Experiment gives ZrSiO4 (zircon, tetragonal, I41/amd) a highest zone-centre phonon of 1008 cm⁻¹ (Raman spectroscopy). Within PBEsol, ZrSiO4 (space group P63mc) (remark: without LO-TO splitting) is found to have a highest optical phonon frequency at Γ of 1102 1/cm. In experiments on Nb2TiMo (alloy, Im-3m), the Debye temperature is 322 K (calorimetric, T^3 term of low-temperature heat capacity). Within PET-OMAD-S (machine-learned potential), Nb₂TiMo (space group F4̄3m, cubic) is found to have a polycrystalline longitudinal sound velocity of 4.758 km s⁻¹, a speed of sound (shear waves, polycrystal) of 1.755 km s⁻¹ and a θD from the mean sound velocity of 233.2 K. Within AM05+U, ZnGdPtGe₂ (space group I4̄m2, tetragonal) is found to have a calculated bandgap energy of 0.00 eV. MgInBr₂Cl (space group P4/mmm, tetragonal) was studied in PBEsol, where its bulk modulus equals 33 GPa. Within PET-OMAD-S (machine-learned potential), Tl₂SCl₆ (space group Fm3̄m, cubic) is found to have a G_VRH of 9.30 GPa, an E_Hill of 24.09 GPa, a single-crystal elastic constant C11 of 28.79 GPa, a single-crystal elastic constant C12 of 15.10 GPa, a single-crystal elastic constant C44 of 11.41 GPa and a ν (Hill average) of 0.296. Within r2SCAN, CaB₂SiS₆ (space group P1, triclinic) is found to have a static dielectric constant κ of 13.0. Within HSE06, CsCl-type RhIn (space group Pm-3m) (-1% biaxial strain in the (001) plane) is found to have a lowest optical phonon frequency at Γ (imaginary shown as negative) of 171.2 1/cm. ordered Rb₀.₅Na₀.₅IO₃ (space group Pm, monoclinic) was studied in SevenNet-l3i5 (machine-learned potential), where its volume equals 19.1 A^3/atom. Within r²SCAN0, KGdTe₂ (space group R3̄m, rhombohedral) (under uniaxial strain of -0.8% in the [0001] direction) is found to have a calculated bandgap energy of 2.54 eV. Experiment gives BiNbO4 (phase not stated) a band gap of 3.5 eV. Within PBEsol0, BiNbO₄ (space group Cmc2₁, orthorhombic) is found to have a calculated bandgap energy of 4.30 eV. Within PBEsol, MgHgZn2S4 (space group P3m1) is found to have a θD from the mean sound velocity of 266.0 K. Within HSE06, defect chalcopyrite ZnGa₂S₄ is found to have a calculated bandgap energy of 3.59 eV. Within PET-OMat-S (machine-learned potential), Sc₂AlN₃ (space group P3̄m1, trigonal) ((0001) plane strained biaxially by +0.8%) is found to have an E_strain of 2.015 meV/atom and a direction-averaged in-plane stress σip (positive for tension) of 3.786 GPa. Within PET-MAD-S 1.6 (machine-learned potential), ZrPt₂ (space group Immm, orthorhombic) (keeping the NbPt₂ lattice) is found to have a lowest optical phonon frequency at Γ (imaginary shown as negative) of 97.77 1/cm. Measurements on Mg2GeO4 (spinel, Fd-3m) find an optical gap of 5.1 eV (film, spectroscopic ellipsometry). Mg2GeO4 (space group Fd-3m) (-1.5% uniaxial strain along [001]) was studied in QSGW, where its calculated minimum vertical band gap equals 7.502 eV. YFe2Ga2C (space group P4/mmm) was studied in optB88-vdW+SOC, where its density of states within about 0.2 eV of the Fermi energy equals 0.627 states/eV per atom.